First-principles data

cubic GaAs, -0.8% (001) biaxial strain by PBE (remark: without LO-TO splitting) => highest-frequency Γ mode without LO–TO splitting 256 cm⁻¹; vs measured: unstrained GaAs (F-43m): highest zone-centre phonon 268.2 cm⁻¹ (far-infrared ellipsometry)
monoclinic ordered Rb₀.₅K₀.₅H₂N [Pm], uniaxial strain ε = -1.5% along [100] by PET-OMAD-S (machine-learned potential) => E_strained − E_unstrained 0.234 meV per atom, uniaxial stress (tension positive) -0.376 GPa
rhombohedral Ti₂PtNiSn₂ [R3m] by PBE => ΔHf -0.66 eV/atom
cubic LuYOsMg [F4̄3m] by PET-MAD-S 1.6 (machine-learned potential) => Voigt–Reuss–Hill shear modulus 29.02 GPa, VRH Young's modulus 78.06 GPa, elastic tensor component C11 129.8 GPa, elastic tensor component C12 60.81 GPa, elastic tensor component C44 25.86 GPa, ν_VRH 0.345
trigonal Si₂CGe [P3m1], at 4 gigapascals by LDA => unit cell dimension a 3.338 Å, unit-cell edge length c 11.79 Å, volumetric mass density 4.108 g/cc, average distance from each atom to its closest neighbor 2.035 Å, d_min(C–first shell) 1.873 Å, maximum first-shell bond length around carbon 2.000 Å
rhombohedral Rb₃CuO₂ [R3̄c] by PBE => V/N 24.5 Å³ per atom; vs measured: Rb3CuO2 (P21/c): volume 23.79 Å³/atom (diffraction)
ordered In₀.₅Ga₀.₅Se, 2D sheet by PBEsol (remark: doubtful) => CBM depth below vacuum 4.21 eV
monoclinic ordered NiGe₀.₆₂₅Si₀.₃₇₅ [Pm], sheared by +4.5% between the [100] and [010] axes by LDA => DOS within ~0.4 eV of EF 0.320 states/eV per atom
MgPbO2, sheet by HSE06@PBE (remark: doubtful) => ionization potential 4.99 eV
trigonal WHf₃S₄Te₄ [P3m1], fixed WMo₃S₄Te₄ cell by HSE06 => calculated energy band gap 0.00 eV
InGaS3 [R3c] by PBE => V/N 20.8 Å³ per atom
PtSSe [P-6m2] by LDA (VWN) => DOS within ~0.2 eV of EF 0.574 states/eV per atom